Computed values

r²SCAN+rVV10 gives monoclinic Gd3(OH)3S3·H2O (space group Cm, no. 8) a computed electronic band gap of 2.74 eV.

r2SCAN meta-GGA gives orthorhombic EuNiSn2 (space group Cmcm, no. 63) a ΔHf of -0.53 eV atom⁻¹.

DFT (PBE) gives monoclinic Eu2NbMoN4 (space group P2/m, no. 10) a mass per unit volume of 9.05 g/cm3, a decomposition energy (negative if stable) of 59 meV atom⁻¹, an atomization energy per atom of 5.73 eV atom⁻¹ and a DOS(EF) of 0.59 per eV per atom.

DFT (PBE) gives double perovskite La2MgGeO6 a mass per unit volume of 6.47 g/cm3, a decomposition energy (negative if stable) of 16 meV atom⁻¹ and an atomization energy per atom of 6.06 eV atom⁻¹.

r2SCAN meta-GGA predicts that monoclinic LiMn2Se2S (space group Cc, no. 9) has a magnetization M of 1.50 Bohr magnetons per atom.

r2SCAN meta-GGA gives NaPdPt (space group Imma) a mass per unit volume of 10.19 g/cm3, a decomposition energy (negative if stable) of -2 meV atom⁻¹, an atomization energy per atom of 3.93 eV atom⁻¹ and a DOS(EF) of 0.42 per eV per atom.

r2SCAN meta-GGA gives ZnPtO3 (space group R-3) a ΔHf of -1.01 eV atom⁻¹.

r2SCAN meta-GGA gives trigonal Mn2FeBe3 (space group P-3m1, no. 164) a ΔHf of -0.13 eV atom⁻¹.

r2SCAN meta-GGA predicts that cubic RuBe3 (space group Fm-3m, no. 225) has a modulus of rigidity of 70 GPa and a Young modulus of 185 GPa.

r2SCAN meta-GGA predicts that tetragonal CdAu2F8 (space group P422, no. 89) has a mean atomic volume of 15.3 Å³ per atom. As measured, CdAu2F8 (P4/mcc) has a volume of 15.55 Å³/atom (diffraction).

r2SCAN meta-GGA gives LiOsWO6 (space group P312) a mass per unit volume of 8.62 g/cm3 and an atomization energy per atom of 5.70 eV atom⁻¹.

r²SCAN+rVV10 gives orthorhombic CsYCuSe3 (space group Cmcm, no. 63) a mass per unit volume of 5.05 g/cm3, a decomposition energy (negative if stable) of 37 meV atom⁻¹, an atomization energy per atom of 4.29 eV atom⁻¹ and a DOS(EF) of 0.59 per eV per atom.

HSE06 hybrid DFT predicts that trigonal LiAgCrF6 (space group P312, no. 149) has a ΔHf of -2.44 eV atom⁻¹.

r2SCAN meta-GGA gives KBaPO4 (space group Pnma) a ΔHf of -2.90 eV atom⁻¹.

r²SCAN+rVV10 predicts that K2B2O3S (space group P1) has a computed electronic band gap of 4.04 eV.

r2SCAN meta-GGA predicts that monoclinic La2Zr3Si4 (space group P21/c, no. 14) has a largest local moment of 0.14 Bohr magnetons, a magnetization of 0.03 T, an abs(P(EF)) of 14 % and a magnetic energy difference ΔE = E_other − EFM (lowest-energy other order) of 1 meV per magnetic atom.

r2SCAN meta-GGA predicts that LuCuW2O8 (space group P-1) has a mean atomic volume of 12.6 Å³ per atom. Experiment gives LuCuW2O8 (P2/c) a volume of 12.02 Å³/atom (diffraction).

r²SCAN+rVV10 predicts that monoclinic Cs3FeO3 (space group C2/m, no. 12) has a magnetization M of 0.00 Bohr magnetons per atom.

GW (G0W0 from r²SCAN) gives orthorhombic NaGaOS (space group Pmc21, no. 26) a computed electronic band gap of 4.94 eV.

HSEsol predicts that triclinic La4OsBrCl3 (space group P-1, no. 2) has a magnetization M of 0.00 Bohr magnetons per atom.

r2SCAN meta-GGA gives KPtTlH6 (space group F-43m) a mean atomic volume of 15.3 Å³ per atom.

r²SCAN+rVV10 gives TiMn2Rh4Sb3 (space group Imm2) a mass per unit volume of 8.89 g/cm3, an atomization energy per atom of 4.97 eV atom⁻¹ and a DOS(EF) of 0.262 per eV per atom.

r2SCAN meta-GGA gives hexagonal Sc6ZnGa (space group P-6m2, no. 187) a ΔHf of -0.26 eV atom⁻¹.

r²SCAN+rVV10 predicts that NaAl(CO3)2 (space group C2/c) has a modulus of rigidity of 50 GPa and a Young modulus of 126 GPa.

r2SCAN meta-GGA gives monoclinic NaPO3 (sodium metaphosphate) (space group P21/c, no. 14) a magnetization M of 0.00 Bohr magnetons per atom.

HSEsol gives K2HfCl6 (space group P-31m) a ΔHf of -2.08 eV atom⁻¹. Experimentally, K2HfCl6 (Fm-3m) has a formation enthalpy of -1957 kJ/mol (298 K).

r2SCAN meta-GGA predicts that tetragonal FeGaAl (space group I4mm, no. 107) has a largest local moment of 1.36 Bohr magnetons, a magnetization of 0.00 T, an abs(P(EF)) of 0.0 % and a magnetic energy difference ΔE = E_other − EFM (lowest-energy other order) of -140 meV per magnetic atom.

r²SCANh gives hexagonal CsNaGeF6 (space group P63mc, no. 186) a computed electronic band gap of 8.32 eV.

r2SCAN meta-GGA predicts that NbMo2B6 (space group P6/mmm) has a ΔHf of -0.44 eV atom⁻¹.

r2SCAN meta-GGA predicts that SrPt (space group Fd-3m) has a magnetization M of 0.00 Bohr magnetons per atom.

r2SCAN meta-GGA gives rhombohedral YFeCo2 (space group R-3m, no. 166) a mean atomic volume of 14.9 Å³ per atom.

r2SCAN meta-GGA gives tetragonal La3Ti2N6 (space group I4/mmm, no. 139) a mass per unit volume of 6.19 g/cm3, an atomization energy per atom of 6.17 eV atom⁻¹ and a DOS(EF) of 0.24 per eV per atom.